DFT results

Eu₂OI₂ (Ibam), N_O, 1/6 substitution | GGA-PBEsol | lattice constant a: 7.422 Å | lattice constant b: 12.43 Å | lattice constant c: 6.236 Å | mean distance from the doped site to its 4 nearest neighbours: 2.278 Å | change in volume per atom: 0.602 %
Co₄Pd₂Ni (R3m), Ir_Co (next to 9 Co and 3 Ni), dopant: Ir, 25% | GGA-PBEsol | lattice constant a: 2.618 Å | lattice constant c: 43.81 Å | mean distance from the doped site to its 12 nearest neighbours: 2.605 Å | change in volume per atom: 4.886 %
Y₃InN₂ (P6₃/mmc), Hf_Y (6-fold site), 1/18 substitution | GGA-PBEsol | lattice constant a: 3.451 Å | lattice constant c: 21.17 Å | mean distance from the doped site to its 6 nearest neighbours: 2.338 Å | change in volume per atom: -1.447 %
Bi2O2Se (C2/c) | HSE | lattice constant a: 10.31 Å | lattice constant b: 6.766 Å | lattice constant c: 6.997 Å | density: 8.612 g/cm³ | mean distance to the nearest neighbour: 2.302 Å | β of the conventional cell: 123.3 °
InGa₂As₃ (Pmm2), Be_Ga (site 1 of 3), 1/8 substitution | r²SCAN | lattice constant a: 4.065 Å | lattice constant b: 12.17 Å | lattice constant c: 5.822 Å | mean distance from the doped site to its 4 nearest neighbours: 2.309 Å | change in volume per atom: -2.312 %
Hf4CuSi (P4/mcc), Nb substituting for Hf, 1 in 16 | r²SCAN | lattice constant a: 6.536 Å | lattice constant c: 5.157 Å | mean distance from the doped site to its 15 nearest neighbours: 3.139 Å | change in volume per atom: -0.912 %
Y₃Fe₄B₄C₃ (I4/mmm), F_B (site 1 of 2), dopant: F, 25% | GGA-PBEsol | lattice constant a: 3.446 Å | lattice constant c: 30.80 Å | mean distance from the doped site to its nearest neighbour: 2.207 Å | change in volume per atom: 14.31 %
KNaMg₂Bi₂ (P4mm), Ge_Bi (site 1 of 2), 1/8 substitution | r²SCAN | lattice constant a: 4.754 Å | lattice constant c: 8.204 Å | mean distance from the doped site to its 4 nearest neighbours: 2.780 Å | change in volume per atom: -2.047 %
UFeSi (Pnma) | GGA-PBEsol | lattice constant a: 7.223 Å | lattice constant b: 3.833 Å | lattice constant c: 6.398 Å; vs experiment: a = 6.996, b = 4.06, c = 6.856 Å (diffraction, on the paper's own axes)
AgC₄N₃ (silver tricyanomethanide) (Ima2), B_N (site 2 of 2), dopant: B, 5.56% | r²SCAN+D3(BJ) | lattice constant a: 8.482 Å | lattice constant c: 5.585 Å | mean distance from the doped site to its nearest neighbour: 1.398 Å
Au₄Cu₂Zn₃ (C2/m) | r²SCAN | lattice constant a: 11.97 Å | lattice constant b: 3.773 Å | lattice constant c: 6.295 Å | density: 13.66 g/cm³ | mean distance to the nearest neighbour: 2.653 Å | β of the conventional cell: 108.2 °
MgLaSn (Fmmm) | r²SCAN | lattice constant a: 6.478 Å | lattice constant b: 6.479 Å | lattice constant c: 16.58 Å | density: 5.381 g/cm³ | mean distance to the nearest neighbour: 3.189 Å | mean distance from Mg to its 12 nearest neighbours: 3.315 Å
Ti3SiO (Cmcm) | r²SCAN | lattice constant a: 3.137 Å | lattice constant b: 10.38 Å | lattice constant c: 7.960 Å
Ti₇C₂N₅ (R3̄m), O_N (site 2 of 3), dopant: O, 6.67% | r²SCAN | lattice constant a: 3.016 Å | lattice constant c: 51.71 Å | mean distance from the doped site to its 6 nearest neighbours: 2.235 Å | change in volume per atom: 0.368 %
Pd2InGa (P63/mmc) | r²SCAN | lattice constant a: 4.181 Å | lattice constant c: 9.061 Å | density: 9.623 g/cm³ | mean distance to the nearest neighbour: 2.616 Å | shortest distance between two atoms: 2.551 Å
Hf₆In₅Sb (Cmmm), Cd_In (site 2 of 3), 1/15 substitution | r²SCAN | lattice constant a: 4.403 Å | lattice constant b: 13.33 Å | lattice constant c: 8.756 Å | mean distance from the doped site to its 12 nearest neighbours: 3.118 Å | change in volume per atom: -0.183 %